r2SCAN meta-GGA run on Zr-Ag-Al compound ZrAgAl2 (space group P4/mmm) finished: phonon-limited resistivity at 300 K = 13.4 μΩ cm
PET-OMat-S (machine-learned potential) run on Sn2Si2Ge (space group R3m) finished: lowest optical phonon at the zone centre (negative if imaginary) = 35.61 cm⁻¹
DFT-LDA run on NbSi3C4 (space group R3m) (remark: doubtful: it includes the strain energy of another functional's geometry) finished: energy of formation = -0.03 eV/atom
HSE06 hybrid DFT run on Nb (space group Im-3m), +2% biaxial strain in the (001) plane finished: density of states within about 0.2 eV of the Fermi level = 1.292 states/eV per atom, mean Fermi velocity = 6.401 10⁵ m/s
MS0 run on Pd-Au-In compound PdAu2In (space group P4/mmm) finished: volume = 16.9 Å³/atom
HSE06 hybrid DFT run on dipotassium disulfide (space group P6_3/mmc) finished: density = 1.921 g/cm³, mean distance to the nearest neighbour = 2.692 Å, lattice constant a = 5.077 Å, lattice constant c = 11.02 Å, mean distance from the S site to its first shell of neighbours = 2.133 Å; vs expt.: KS (P-62m): density 1.973 g/cm³
r2SCAN meta-GGA run on cesium rubidium cadmium phosphide (CsRbCd2P2) (space group P4mm), same cell size and shape as CsRbCd2As2 finished: mean distance to the nearest neighbour = 3.038 Å, mean distance from the P site to its 4 nearest neighbours = 2.767 Å
PET-OMAD-S (machine-learned potential) run on Ca-Cu-In compound CaCu4In (space group F-43m) finished: energy of formation = -0.18 eV/atom
EAM (force field) run on Ti-Cu-Ag compound Ti4CuAg (space group P4/mmm) finished: volume = 16.8 Å³/atom
r2SCAN meta-GGA run on zinc blende magnesium telluride, uniaxial strain ∥ [001]: -3.6%, transverse dimensions constant finished: energy relative to the unstrained cell = 6.409 meV/atom, uniaxial stress, positive in tension = -1.755 GPa
TASK run on NaAgAl2S2Te2 (space group C2) finished: mean electron mass = 0.29 m_e
r2SCAN meta-GGA run on Ca-Pt-Au compound Ca2Pt3Au (space group R-3m) (remark: without LO-TO splitting) finished: top optical phonon = 215 cm-1
DFT (PBEsol) run on B2PSb (space group R3m), (0001)-plane biaxial strain: +1.5% finished: volume = 15.1 Å³/atom
HSE06 hybrid DFT run on Ag2HgSiS2Se2 (space group Fmm2) finished: volume = 24.3 Å³/atom
HSE03 run on 4H-SiC (space group P63mc) finished: computed smallest direct gap = 4.171 eV; vs expt.: SiC (cubic, F-43m): smallest direct gap 6.0 eV (300 K)
r²SCAN+D3(BJ) run on SO2 (space group Aea2) (remark: doubtful) finished: lattice constant a = 5.902 Å, lattice constant b = 5.831 Å, lattice constant c = 6.059 Å; vs expt.: a = 6.07, b = 5.94, c = 6.14 Å (143 K, diffraction, on the paper's own axes)